{"compound": "Cs3CoCl5", "space_group": "I4/mcm", "method": "r2SCAN+U+rVV10", "highest lattice vibrational frequency [cm⁻¹]": 332, "maximum ωLO(Γ) [cm⁻¹]": 332, "centroid of the phonon DOS [cm⁻¹]": 115, "θD (from mean phonon frequency) [K]": 221, "maximum phonon gap [cm⁻¹]": 137, "E_ZPE [meV/atom]": 21.4}
{"compound": "ScGeNbO6", "space_group": "P42nm, tetragonal", "method": "DFT (r2SCAN)", "remark": "signs depend on the cell's orientation", "linear electro-optic coefficient r33 [pm/V]": 6.18, "linear electro-optic coefficient r13 [pm/V]": 1.34, "linear electro-optic coefficient r51 [pm/V]": 0.97}
{"compound": "Li4TiO4", "space_group": "Cmcm, orthorhombic", "system": "at T = 300 K", "method": "DFT (r2SCAN)", "median mean free path of heat-carrying phonons [nm]": 26, "median phonon group velocity (heat-carrying modes) [km s⁻¹]": 4.1, "median lifetime of heat-carrying phonons [ps]": 6.4}
{"compound": "CeTi2O6", "space_group": "C2/c", "observed": "CeTi2O6 (C2/m): formation enthalpy = -2949 kJ/mol (298 K, oxide melt drop solution calorimetry)", "method": "DFT (r2SCAN)", "enthalpy of formation [eV per atom]": -3.42}